Computed values

1. monoclinic Cd2BeMgTe4 in No. 8: MS1 computed bandgap energy 1.70 eV
2. trigonal Ba2NH in No. 164: LDA (VWN) computed bandgap energy 1.42 eV
3. Sc4Ir2In in R-3m, neutral Sc vacancy (10-fold site), 49-atom cell, from the pure elements: SG4 (remark: doubtful: it includes the strain energy of another functional's geometry) defect formation energy 2.18 eV
4. L12 Pd3Mn, (111) face, 4.4 Å thin film: GGA-PBEsol work function φ 5.05 eV
5. hexagonal Ta4C2SbAs in No. 187: rMS-RPBEl mean density of states in a window of roughly ±0.4 eV centred on E_F 0.365 states/eV per atom
6. orthorhombic IrYSi in No. 62, (010) face, 6.3 Å thin film: LDA (remark: doubtful: it includes the strain energy of another functional's geometry) surface energy per unit area 2.21 J/m2
7. Sc3Cu3SeS5 in P31m: GGA-PBEsol ΔE_f -1.31 eV atom⁻¹
8. tetragonal CsO4Br in No. 141, point defect V_Br^{0}, pure-element reservoirs, 24-atom supercell: LDA (remark: doubtful: it includes the strain energy of another functional's geometry) defect formation energy 1.25 eV
9. monoclinic ordered SrNa2Se1.5S0.5 in No. 8: BEEF-vdW ΔE_f -1.52 eV atom⁻¹
10. trigonal ZnHgCdS3 in No. 156, point defect F_i^{0}, 24-atom supercell: GGA-PBEsol (remark: doubtful) total spin magnetic moment of the cell 0.425 μB, maximum spin magnetic moment on a single atom 0.032 μB
11. RbAg3Te2 in C2/m, (110) surface, 8.7 Å film: TM electron affinity (EA) 2.82 eV
12. orthorhombic GaPd2GdSi2 in No. 65: PBEsol+SOC net spin moment 1.15 Bohr magnetons per atom
13. monoclinic PtSn2ZrSe8 in No. 5, nanosheet, 1 ML: rVV10 ΔE_f -0.42 eV atom⁻¹
14. stannite Cu2CdSnS4 in I-42m, Ru substituting for Sn, 1 in 4: CAM-B3LYP computed width of the largest electronic gap close to E_F 4.044 eV, computed HOMO-LUMO gap 4.044 eV; vs measured: undoped Cu2CdSnS4 (I-42m): band gap = 1.45 eV
15. Al4N3P in Cmc21, O substituting for N (site 1 of 2), 1 in 18: r2SCAN+D4 computed width of the largest electronic gap close to E_F 0.929 eV, computed HOMO-LUMO gap 0.929 eV
16. Hf3Zr2CN4 in C2/m: HSE12s mean density of states in a window of roughly ±0.4 eV centred on E_F 0.236 states/eV per atom
17. hexagonal Ga2VZr6 in No. 189, (10-10) face, 13.0 Å thin film: GGA-PBEsol work function φ 3.64 eV
18. tetragonal Tl2SeI4 in No. 139, (101) face, 17.6 Å thin film: HISS ionization potential 6.13 eV
19. HfGa2-type Al2Ti, point defect Pd_Al (next to 8 Al and 4 Ti), doped with 12.5% palladium: HSE mean density of states in a window of roughly ±0.4 eV centred on E_F 0.368 states/eV per atom
20. GaZn2AgS4, (100)-oriented film, thickness ≈ 11 Å, indexed as {110} in the underlying tetragonal cell, Se substituted for the outermost S: r²SCAN electron affinity (EA) 4.43 eV
21. YbIr2 in Fd-3m, neutral Yb vacancy, 24-atom cell, Yb-rich: GGA-PBEsol defect formation energy 4.78 eV
22. orthorhombic PtCoFe6 in No. 47, point defect Ag_Pt, on 1 of 4 sublattice sites: GGA-PBEsol substitution energy E_sub 1.50 eV
23. trigonal VMg2I6 in No. 162, nanosheet, 2 layers thick: rVV10 energy of cleavage 0.28 J/m2
24. hexagonal AuYSi in No. 189: LDA mean density of states in a window of roughly ±0.2 eV centred on E_F 0.191 states/eV per atom
25. tetragonal Al3Co2Nb in No. 123, point defect Zn_Al (8-fold site), on 1 of 12 sublattice sites: r2SCAN+rVV10 mean density of states in a window of roughly ±0.4 eV centred on E_F 0.448 states/eV per atom
26. monoclinic SiGe2N4 in No. 11, (010) face, 6.0 Å thin film: SCAN ionization potential 6.42 eV
27. orthorhombic In3Ir5 in No. 65, point defect V_In^{0} (next to 4 In and 8 Ir), 32-atom supercell: GGA-PBEsol mean density of states in a window of roughly ±0.4 eV centred on E_F 0.969 states/eV per atom
28. tetragonal ordered Zr0.8Ti0.2N in No. 87, (110) face, 20.1 Å thin film: vdW-DF2 (remark: doubtful: it includes the strain energy of another functional's geometry) surface energy per unit area 1.87 J/m2
29. SrPtGe3 in I4mm, (100) surface, 6.7 Å film: r²SCAN (remark: doubtful) mean density of states in a window of roughly ±0.2 eV centred on E_F 0.426 states/eV per atom
30. ScRh3Si7 in R-3c, In substituting for Si (9-fold site), 1 in 28: r²SCAN unit cell dimension a 7.572 Å, unit-cell parameter c 19.68 Å, ⟨d_NN⟩ (dopant site, 9-fold coordination) 2.698 Å, volume change per atom 1.471 %
31. CSiGe2 in Pmn21: r²SCAN volume per atom 16.3 Å3/atom
32. tetragonal Rh2PuSi2 in No. 139, point defect Al_Si, on 1 of 10 sublattice sites: GGA-PBEsol (remark: not the ground state) unit cell dimension a 4.012 Å, unit-cell parameter c 10.09 Å, ⟨d_NN⟩ (dopant site, 5-fold coordination) 2.449 Å, volume change per atom 0.929 %